At the PBE+D3 level, ceria (CeO2) [#225] (under biaxial strain of -1% in the (001) plane) shows a calculated band gap of 1.9 eV. Experiment gives unstrained CeO2 (fluorite, Fm-3m) a band gap of 3.2 eV (single crystal, UV-visible absorption).
At the HSEsol level, strontium titanate [#99] shows a calculated band gap of 3.2 eV. When SrTiO3 (Pm-3m) is measured, the band gap is 3.2 eV (bulk).
At the r²SCAN+rVV10 level, Nb4AsP3 [Pmm2] shows a calculated band gap of 0.0 eV.
According to HSE06@PBE, fergusonite LaNbO4 [C2/c] (-1.5% biaxial strain in the (001) plane) has a calculated band gap of 5.5 eV. Experiment gives LaNbO4 (C2/c) an optical gap of 4.35 eV (from a fit that allows for excitons, at an unstated temperature, by diffuse reflectance, on a powder).
At the GW (G0W0 from PBE) level, BrClCs2 [#123] shows a calculated band gap of 6.6 eV.
At the HSE level, AlAs4In3 [#215] (+3% shear, axes [110] and [001]) (remark: doubtful: the step to a band edge, which was taken from another method's bands, may not hold here) shows a calculated band gap of 0.7 eV.
According to r²SCAN, antiperovskite CCo3Sn (under biaxial strain of +1.2% in the (001) plane) has a calculated band gap of 0.0 eV.
According to r²SCAN0, LiSScTe [#25] (remark: doubtful: the step to a band edge, which was taken from another method's bands, may not hold here) has a calculated band gap of 1.5 eV.
At the GW (G0W0 from PBE) level, AlB2N2P [P3m1] shows a calculated band gap of 1.6 eV.
According to LDA, SnGe2N4 [Imma] (+2% biaxial strain in the (001) plane, other dimensions held) has a calculated band gap of 0.5 eV.
At the GGA-PBE level, Ca2MgPbGe2 [P-4m2] (-2.4% biaxial strain in the (110) plane) shows a calculated band gap of 0.0 eV.
According to GGA-PBE, Al2TaZr [#156] (at the lattice parameters of TiTaAl2) has a calculated band gap of 0.0 eV.
At the HSE06@PBE level, ZrSnHf2Si2O12 [C2] (-3% uniaxial strain along [010]) shows a calculated band gap of 5.7 eV.
At the LDA level, CoCu4Ni2Pt [#99] shows a calculated band gap of 0.0 eV.
According to HSE06@PBE, SrIn2P2 [P63/mmc] has a calculated band gap of 1.0 eV.
According to GGA-PBEsol, BGaN2 [#156] has a calculated band gap of 3.3 eV.
According to HSE, Hf2ZrTiO8 [Pmm2] has a calculated band gap of 3.9 eV.
According to PBE0@PBE, Br5Cl3Zr2 [#1] (under biaxial strain of +2.4% in the (010) plane) has a calculated band gap of 5.1 eV.
According to B3LYP, HfSSe [#156] has a calculated band gap of 1.9 eV.
At the GGA-PBEsol level, Co3Ge2SiZr3 [#174] (at the lattice parameters of Ti3Co3Ge2Si) shows a calculated band gap of 0.0 eV.
At the LDA level, lithium aluminate [#33] shows a calculated band gap of 5.0 eV.
According to HSEsol, BrClTl2 [#123] has a calculated band gap of 2.5 eV.
According to GGA-PBEsol, CsRbHfF6 [P3m1] has a calculated band gap of 7.3 eV.
At the HSE level, alpha-mercury sulfide shows a calculated band gap of 1.8 eV. As measured, it has a band gap of 2.0 eV (hexagonal, 300 K).